Calculated properties

The (011̄1) face of trigonal Ni₂ZnSi₂ (P3̄m1) (nonmagnetic calculation) was studied in r2SCAN, where its surface energy per unit area equals 1.40 J/m².

Within HSE06, tetragonal MgMnTe₂ (I4̄2d) is found to have a theoretical minimum direct band gap of 3.32 eV.

Within r2SCAN, tetragonal Ir₃Si (I4/mcm) is found to have a D_calc of 18.31 g cm⁻³, an E_hull (compound itself excluded from the hull) of 29 meV per atom, a cohesive energy per atom of 6.91 eV atom⁻¹ and a DOS(E_F) of 0.58 per eV per atom. In the lab, Ir3Si (I4/mcm) shows a density of 18.511 g/cm³ (X-ray).

The (112) face of tetragonal AgCuZnGeTe₄ (I4̄) was studied in r2SCAN+rVV10, where its surface energy per unit area equals 0.48 J/m².

LaScGe2O7 (C2) was studied in HSE06, where its theoretical band gap equals 5.84 eV.

Within AFQMC on the volume (with the RPA's size correction), rhombohedral Al₂(CN₂)₃ (R3̄c) is found to have a B_0 (AFQMC) of 97.5 GPa, a V_0 (AFQMC) of 10.66 Å^3/atom and an auxiliary-field quantum Monte Carlo correction to the volume of 0.4 %.

Within r2SCAN, the (112) face of ZrAl3-type MnPd₃ is found to have a surface energy per unit area of 1.68 J/m².

monoclinic ZrNb₂C₂ (C2/c) was studied in r2SCAN+Gutzwiller, where its mass enhancement in the Gutzwiller approximation equals 1.02, its Sommerfeld constant per mole of formula units from the Gutzwiller method equals 5.6 mJ/(mol K²) and its r.m.s. on-site magnetic moment per Cartesian component at the largest-moment site (Gutzwiller method) equals 1.657 Bohr magnetons.

24R-carborundum (R3m) was studied in r2SCAN, where its compression modulus equals 228 GPa. Experimentally, SiC (phase not stated) has a bulk modulus of 220 GPa (approximate).

Ruddlesden–Popper Sr₃V₂O₇ (nonmagnetic calculation) was studied in r2SCAN+U, where its heat of formation equals -2.94 eV atom⁻¹.

Within r2SCAN, orthorhombic LiMgVO₄ (Cmcm) is found to have a V/N of 10.7 Å^3/atom. In the lab, it shows a volume of 10.80 Å³/atom (293 K, diffraction).

Within r2SCAN, monoclinic silver diphosphide (P2₁/c) is found to have a shear modulus G of 29 GPa and a modulus of elasticity of 78 GPa.

monoclinic Mg₂CdSe₃ (Cc) was studied in HSE06, where its theoretical band gap equals 2.84 eV.

Within r2SCAN+rVV10, orthorhombic SiNF (Pmn2₁) is found to have a shear modulus G of 56 GPa and a modulus of elasticity of 138 GPa.

Within r2SCAN with spin-orbit coupling in second variation, hexagonal MnPd₅ (P6̄2m) is found to have an orbital magnetic moment of the most magnetic atom (r2SCAN) of 0.007 Bohr magnetons.

Within r2SCAN, cubic Mn₂₃C₆ (Fm3̄m) is found to have a V/N of 10.4 Å^3/atom. Experiment gives it a volume of 10.25 Å³/atom (298 K, diffraction).